Calculated properties

U2Fe3Al (space group P63/mmc)
functional: OFR2
remark: doubtful
total magnetic moment per atom: 0.28 μB/atom

Mn₂CoAl (space group No. 216), (110) in-plane biaxial strain of +1.5%, no out-of-plane cell relaxation
functional: N12
remark: doubtful
total magnetic moment per atom: 0.50 μB/atom
measured: unstrained Mn2CoAl (F-43m): saturation moment per atom = 0.4825 μB (polycrystal, spontaneous magnetisation from isotherms at 2 K up to 10 T)